Compound, Space group, Case, Method, Volume [Å³ per atom], measured
ScInAlN3, "P3m1, #156", (0001)-plane biaxial strain: -1%, PET-OMat-S (machine-learned potential), 10.8, -
BeHgS2, "P-4m2, #115", uniaxially strained by -1.5% along [001], PET-MAD-S 1.6 (machine-learned potential), 19.4, -
ZrPdP, P-62m, -, HISS, 15.8, -
Ti2TaNbC4, "Pmm2, #25", -, vdW-DF3-opt1, 10.6, -
In3GaBi4, I-42m, -, r2SCAN meta-GGA, 36.8, -
K3InBr4, "I4/mmm, #139", (001)-plane biaxial strain: +1.2%, DFT-LDA, 33.3, -
HgSiS, Pmn21, -, SCAN+rVV10, 21.9, -
wurtzite-kesterite Ag2ZnSiS4, -, (010)-plane biaxial strain: +3%, r2SCAN meta-GGA, 21.4, -
CdZnSSe, "R3m, #160", -, r2SCAN meta-GGA, 24.0, -
Sr4ZnMg, P4/mmm, -, HSE06 hybrid DFT, 41.1, -
ZnCN2, "R-3m, #166", -, rSCAN, 10.6, "ZnCN2 (I-42d): volume 13.16 Å³/atom (293 K, diffraction)"
Mg3Zn2Te5, "I-4m2, #119", uniaxially strained by +2.25% along [001], r2SCAN meta-GGA, 31.8, -
YScZr, "P3m1, #156", -, rev-vdW-DF2, 25.7, -
Li5Pt, P4/mmm, -, HSEsol, 16.4, -
Mg2In2S2Se3, P-3m1, -, DFT-LDA, 23.2, -
Nb2TiSnS8, P-1, -1.5% uniaxial strain along [001], rVV10, 21.2, -